BLYP run on rhombohedral HgSc4As4Se [R3m] finished: effective mass of electrons = 5.31 m_0
MS0 run on cubic MoCo2Al [Fm-3m], up-up-down-down antiferromagnetic order finished: DOS near E_F (about ±0.4 eV) = 0.559 states/eV per atom, largest local magnetic moment (spin contribution) = 1.422 μ_B, ΔE with respect to the parallel-spin start = 86.33 meV per Co atom
HSE03 run on orthorhombic CoFe5 [Amm2], lattice fixed to that of CoNi5 finished: DOS near E_F (about ±0.2 eV) = 0.500 states/eV per atom, spin polarisation in the vicinity of the Fermi level = -58.78 %, largest local magnetic moment (spin contribution) = 2.978 μ_B
TASK run on tetragonal Na2MnSnSe4 [I-4] finished: net spin moment = 0.0 Bohr magnetons per atom
HSE12s run on trigonal Pt2Tl3 [P-3m1] finished: DOS near E_F (about ±0.2 eV) = 0.189 states/eV per atom, arithmetic mean of the Voigt and Reuss shear moduli = 18.97 GPa, Young's modulus (Voigt–Reuss–Hill average) = 53.15 GPa, c11 = 99.29 GPa, c12 = 78.28 GPa, c13 = 74.50 GPa
r²SCAN run on monoclinic CoPd2NiSi4 [Pm] finished: shortest bond length from Ni to its first coordination sphere = 2.275 Å, distance from Ni to its farthest first-shell neighbor = 2.817 Å
r²SCAN run on tetragonal Mn2Ir2Co2GaSi [P-4m2], (001) biaxial strain, ε = +0.75% finished: DOS near E_F (about ±0.2 eV) = 0.331 states/eV per atom, spin polarisation in the vicinity of the Fermi level = 71.60 %, largest local magnetic moment (spin contribution) = 3.477 μ_B
PBEsol run on rhombohedral In2B2P3Sb [R3m] finished: heat of formation = 0.1 eV atom⁻¹
TPSS run on RuIr3O8 [Immm] finished: computed E_g = 0.0 eV
PET-OMat-S (machine-learned potential) run on monoclinic Mo2Ir3Co3 [Pm], uniaxially strained by +0.5% along [100] finished: average volume per atom = 13 Å3/atom
MACE-MPA-0 (machine-learned potential) run on zinc-blende Si0.5Ge0.5, uniaxially strained by -2.4% along [001] finished: total energy per atom referenced to zero strain = 3.031 meV per atom, σ (uniaxial, tension positive) = -1.812 GPa
PBEsol run on monoclinic CrFeIr2 [P2/m] finished: unit-cell parameter a = 4.533 Å, length of lattice vector b = 2.650 Å, unit-cell parameter c = 8.285 Å, ρ = 16.43 g/cm^3, mean nearest-neighbour distance = 2.525 Å, lattice parameter β (conventional cell) = 90.27 degrees
MACE-MPA-0+D3(BJ) (machine-learned potential) run on orthorhombic Ca3LaNP2 [Immm] finished: heat of formation = -1.2 eV atom⁻¹
MACE-MPA-0+D3(BJ) (machine-learned potential) run on Sr2PbO4 [I4/mmm] finished: average volume per atom = 16 Å3/atom [expt.: Sr2PbO4 (Pbam): volume 15.47 Å³/atom (diffraction)]
PBEsol run on KGaBr6 [P1] finished: heat of formation = -1.0 eV atom⁻¹
HSE06 run on monoclinic CsBi4Te6 [C2/m], (100) biaxial strain, ε = +1% finished: distance from Bi to its farthest first-shell neighbor = 3.568 Å, out-of-plane strain ε_⊥ for the (100) orientation = -0.430 %
PET-MAD-S 1.6 (machine-learned potential) run on rhombohedral RbK4CuSb2 [R-3m] finished: c44 = 5.08 GPa, VRH Poisson's ratio = 0.296
LDA run on cubic GeSe [F-43m] finished: heat of formation = 0.1 eV atom⁻¹ [expt.: GeSe (Pnma): formation enthalpy -50.3 kJ/mol (298.15 K, fluorine combustion calorimetry)]
PET-OMat-S (machine-learned potential) run on monoclinic TiTaV2C4 [C2/m] finished: arithmetic mean of the Voigt and Reuss shear moduli = 176.7 GPa, Young's modulus (Voigt–Reuss–Hill average) = 437.4 GPa, VRH Poisson's ratio = 0.238, longitudinal acoustic velocity (polycrystalline average) = 8.034 km s⁻¹, polycrystalline shear wave velocity = 4.711 km s⁻¹, Debye temperature from elastic constants = 724.8 K
r²SCAN run on tetragonal ZrIrZn5 [P4/mmm] finished: DOS near E_F (about ±0.2 eV) = 0.316 states/eV per atom
HSE06 run on orthorhombic AlB4As5 [Imm2] finished: computed E_g = 1.2 eV
MS0 run on BaRhBiO6 [P-31c] finished: net spin moment = 0.2 Bohr magnetons per atom
PBEsol run on tetragonal BaAl2SnO6 [P4/mmm] finished: heat of formation = -2.4 eV atom⁻¹
r2SCAN+D3(BJ) run on triclinic C18H10Cl2 [P-1] (remark: doubtful: the cell isn't fully relaxed) finished: effective mass of electrons = 4.39 m_0